Calculated properties

Formula  Symmetry  System  Functional  Remark  Result  observed
Ti2ZnN MAX phase  -  +2.4% uniaxial strain along [1-100]  AM05  without LO-TO splitting  top zone-centre optical mode 639 1/cm  -
HgTe  F-43m  -  DFT-LDA  -  average volume per atom 33.9 A^3/atom  volume 33.85 Å³/atom (diffraction)
cobalt digermanide  Cmce, #64  -0.75% biaxial strain in the (001) plane  HSE06 hybrid DFT  -  DOS near E_F (about ±0.4 eV) 0.257 states/eV per atom; strain energy 1.481 meV/atom; average in-plane stress (tensile positive) -2.317 GPa  -
Sc-Ni-Zn compound ScNiZn4  P-6m2, #187  -  WC  -  DOS near E_F (about ±0.2 eV) 0.519 states/eV per atom  -
Au-Cu-Zn compound AuCu2Zn  I-4m2, #119  -  r2SCAN meta-GGA  -  DOS near E_F (about ±0.2 eV) 0.279 states/eV per atom; mean magnitude of the group velocity on the Fermi surface 11.73 10⁵ m/s  -
Ba-Ca-Mg-In compound BaCaMg2In2  P-3m1, #164  -  r2SCAN-L  -  formation enthalpy -0.38 eV atom⁻¹  -
Ti-Nb-Cu compound Ti2NbCu6  P6/mmm, #191  -  optB88-vdW  doubtful: it includes the strain energy of another functional's geometry  formation enthalpy -0.08 eV atom⁻¹  -
WMoS3Se  P3m1  at 2 GPa  DD-r2SCANH  -  calculated E_gap 1.05 eV  -
RbAgH2Br4  I222, #23  -  r2SCAN+D3(BJ)  -  average volume per atom 26.9 A^3/atom  -
SrSiN2  I-42d  -  MS0  -  m_e* 1.07 mₑ  -
PNSe  P32  -  r2SCAN+D4  -  m_e* 0.92 mₑ  -
wurtzite gallium arsenide  -  -0.5% biaxial strain in the (11-20) plane  bond-order (force field)  -  average volume per atom 22.6 A^3/atom  unstrained GaAs (F-43m): volume 22.59 Å³/atom (diffraction)
CsKTe  P4/nmm  -  r2SCAN meta-GGA  -  m_e* 0.28 mₑ  -
Ca2Al2Se5  Ima2  -  r2SCAN meta-GGA  -  ρ_calc 3.976 g/cm3; mean nearest-neighbour distance 2.534 Å; length of lattice vector a 17.48 Å; unit-cell parameter b 7.298 Å; cell length c 6.929 Å; mean first-shell distance at the Se site 2.484 Å  -
NbVO5  Ama2  -  DFT (PBEsol)  -  average volume per atom 20.3 A^3/atom  -
lanthanum tin lead oxide La2SnPbO2  P4mm, #99  -  BEEF-vdW  -  calculated E_gap 0.00 eV  -